At the r²SCAN+D4 level, 2H-NbSe2 (P63/mmc) (no spin) shows a ΔEf of -1.0 eV/atom. According to DFT (r2SCAN), an InCo2Sc(110) slab (Fm-3m, #225) has a vacuum work function of 4.3 eV. At the Boltzmann equation in PET-MAD, on a structure that the potential relaxed and DFT didn't level, Zn2LaNaAs2O (P4/nmm, #129) (temperature: 300) shows a Tr(κL)/3 at 300 K (BTE, ML interatomic potential) of 3.43 W/m·K, a BTE-calculated κ_latt in the direction of easiest heat flow at 300 K (ML interatomic potential) of 4.50 W/m·K, a min. principal κL (300 K, BTE, MLIP) of 1.27 W/m·K, a max-to-min anisotropy ratio of the phonon thermal conductivity at 300 K from BTE calculations with a machine-learned force field of 3.54, a MLIP-BTE average κ_lat at 300 K with no isotope scattering of 3.45 W/m·K and a MLIP-predicted mean relative line width of the phonon modes at 300 K from the Peierls-Boltzmann equation of 2.30 %. According to hybrid DFT (HSE06), AgSbTe2 (P-421m, #113) has a computed direct band gap of 0.35 eV. According to hybrid DFT (HSE06), Pt2Y2O7 (Fd-3m, #227) (elements: metals) has a minimum anti-site pair energy of 3.84 eV. At the PBEsol with the gap of HSE06, with independent particles level, Zr4MgN6 (C2/m, #12) (gap: HSE06, wavelength: 248, period: 100, width: 30, height: 180) shows a film RI at 248 nm of 2.81 and a film extinction coefficient at 248 nm of 1.59. At the the Boltzmann equation for a metal (on r²SCAN's electron-phonon coupling, with PBEsol's spin-orbit correction) level, Sc3TeS (P21/m) shows a r2SCAN electron mean free path at 300 K, including any spin-orbit correction of 3.4 nm, a r2SCAN electron-phonon resistivity at 300 K, SOC-corrected where applicable of 79.97 micro-ohm cm, an electrical resistivity of a square nanowire 8 nm wide at 300 K (r2SCAN, with any SOC correction) of 70.9 micro-ohm cm, a τ_Drude (300 K, r2SCAN, SOC-corrected where applicable) of 11.8 fs, a maximum-to-minimum directional resistivity ratio of 2.32 and an electron-phonon resistivity at 300 K along the direction of highest conductivity of 56.53 micro-ohm cm. At the r²SCAN+U level, NaMn2FeO6 (C2/m) (temperature: 300) (remark: without scattering by spins) shows a largest eigenvalue of κ_lat (r2SCAN+U, phonon BTE, T = 300 K) of 12.81 W/m·K, an orientation-averaged κph at 300 K with all elements monoisotopic (Boltzmann transport, r2SCAN with a Hubbard U correction) of 9.01 W/m·K, a lattice thermal conductivity along the a axis at 300 K from the Boltzmann transport equation with r2SCAN+U of 12.81 W/m·K, a lattice thermal conductivity along the b axis at 300 K (BTE, r2SCAN+U) of 12.77 W/m·K and a κph ∥ c (300 K, BTE, r2SCAN with Hubbard U) of 2.38 W/m·K. At the DFT (r2SCAN) level, Ga3Zn4B3O13 (P-43n, #218) shows a ΔEf of -2.0 eV/atom. At the DFT (r2SCAN) level, GaCdBaNaS4 (I-4, #82) shows a maximum thickness-extensional electromechanical coupling k_t² of 2.9 %, a piezoelectric charge coefficient d33 along the direction of its maximum of 12.1 pC/N, a largest e33 over all crystal orientations of 0.44 C m⁻², a largest thin-film transverse piezoelectric coefficient e31,f of 0.87 C m⁻², a maximum piezoelectric voltage constant g33 of 112.8 mV m/N and a highest thin-film figure of merit for energy harvesting (e31,f²/ε) of 6.8 GPa. At the DFT (r2SCAN) level, Sr4Al6WO16 (I-4) shows a ρ_calc of 3.71 g/cm³, an E_hull (compound itself excluded from the hull) of 13 meV atom⁻¹ and an atomisation energy per atom of 6.25 eV/atom. According to Boltzmann equation in r²SCAN+rVV10, Cd7MgTe16 (P-4, #81) has a highest-to-lowest directional ratio of lattice thermal conductivity κl at 300 K obtained by solving the BTE with r2SCAN force constants of 1.71, a lowest directional κL at 300 K (r2SCAN, phonon BTE) of 0.75 W/m·K, a mean relative spectral width of the phonon modes at 300 K from Boltzmann transport theory at the r²SCAN level of 1.77 % and an orientation-averaged phonon thermal conductivity at 300 K from r²SCAN Boltzmann transport calculations of 1.11 W/m·K. According to r²SCAN+U, FeCuPrBaO5 (P4mm, #99) has an atomic volume of 13 Å³/atom. According to hybrid DFT (HSE06), Sn3PbTe4 (Pm-3m, #221) (remark: without spin-orbit coupling) has a computed energy band gap of 0.2 eV. At the r²SCAN+rVV10 level, Na2SbBr5 (P-1, #2) shows an atomic volume of 31 Å³/atom. According to DFT (r2SCAN), the (0001) surface of K3La2O4 (P-3m1) has a specific surface energy of 0.3 J/m². According to Boltzmann equation in r²SCAN, with Ca's mass set to 173.1, GaZnCaSi5As2 (P-3m1, #164) (temperature: 300, mass of: Ca, mass: 173.1) has an average lattice thermal conductivity at 300 K (BTE, r2SCAN) with the atomic mass of one element changed of 10.80 W/m·K, a lattice thermal conductivity along the most conductive direction at 300 K (BTE, r2SCAN, atomic mass of one element changed) of 15.13 W/m·K, a lattice thermal conductivity along the least conductive direction at 300 K (BTE, r2SCAN, one element's atomic mass modified) of 2.16 W/m·K, a lattice thermal conductivity anisotropy κ_max/κ_min at 300 K with one element's mass changed (BTE, r2SCAN) of 7.01, a κ_lat (avg., isotopically pure, 300 K, r2SCAN-BTE, mass of one element modified) of 11.57 W/m·K and a mean phonon Γ/ω at 300 K (r2SCAN BTE, atomic mass of one species altered) of 0.93 %. At the r²SCAN+rVV10 level, MnSb2S4 (R-3m) (remark: without LO-TO splitting) shows a highest Γ-point phonon frequency of 300 1/cm. At the r²SCAN+rVV10 level, Pb2Na2Te3 (R-3m, #166) shows a shear modulus μ of 17 GPa and an elastic modulus of 43 GPa. According to DD-r²SCANH with spin-orbit coupling, CsTiWO8As (P3, #143) has an excess of the smallest direct bandgap over the fundamental bandgap at the DD-r2SCANH level of 0.00 eV. According to DFT (r2SCAN), a SnGa2ZnIr2RuGe(013) slab (Pnn2, #34) has a specific surface energy of 1.4 J/m². According to r²SCAN+rVV10, BP (P63mc, #186) has an atomic volume of 12 Å³/atom. Experiment gives BP (F-43m) a volume of 11.68 Å³/atom (diffraction). According to Boltzmann equation in r²SCAN, calcite-type AlBO3 (R-3c) (temperature: 300, grain: 20) has an orientation-averaged phonon thermal conductivity at 300 K from r²SCAN Boltzmann transport calculations of 44.31 W/m·K, a lowest directional κL at 300 K (r2SCAN, phonon BTE) of 42.56 W/m·K, a highest-to-lowest directional ratio of lattice thermal conductivity κl at 300 K obtained by solving the BTE with r2SCAN force constants of 1.06, a mean relative spectral width of the phonon modes at 300 K from Boltzmann transport theory at the r²SCAN level of 0.55 %, a ratio of coherence conductivity κc to total lattice thermal conductivity κL at 300 K (BTE with the r2SCAN functional) of 1.04 % and a r²SCAN κl,avg at T = 300 K and grain size d = 20 nm of 16.0 W/m·K. At the DFT (r2SCAN) level, BiNa2SbSe4 (P21/c, #14) shows an atomic volume of 27 Å³/atom. According to DFT (r2SCAN), FeOF (Pmn21) has a maximum local magnetic moment of 3.69 Bohr magnetons, a magnetic polarization J of 0.00 T and an energetic preference for ferromagnetism over the lowest-lying alternative ordering of -342 meV per magnetic atom. As measured, FeOF (tetragonal, P42/mnm) has an ordered moment of 4.8 μB (for Fe, neutron diffraction). At the hybrid DFT (HSE06) level, GaCsSBr2 (C2/m, #12) shows a computed energy band gap of 4.3 eV. At the DFT (r2SCAN) level, In7CuNa6Se14 (R3, #146) shows an atomic volume of 24 Å³/atom. According to hybrid DFT (HSE06), PdO2 (Pnnm) has a computed energy band gap of 1.5 eV. At the r²SCAN's bands fitted to HSE06's (with spin-orbit coupling) level, InSbSi2Te6 (R3, #146) (temperature: 600, bands: hse06, carriers: electrons, doping: 19) shows a band gap used in the calculation (HSE06 with spin-orbit coupling) of 0.90 eV. According to rev-vdW-DF2, MoKOCl2F3 (P-1, #2) has a magnetic moment per atom of 0.0 Bohr magnetons per atom. At the the Boltzmann equation for a metal (r²SCAN, scaled by Ziman's formula, with PBEsol's spin-orbit correction) level, Sc3SrTe6 (C2/m, #12) (spin-orbit: if heavy) shows a phonon-limited resistivity at 77 K from the Ziman formula (r2SCAN, including any spin-orbit correction) of 9.85 micro-ohm cm. According to DFT (r2SCAN), ZnCaBaTe3 (Pnma, #62) has a ΔEf of -1.5 eV/atom.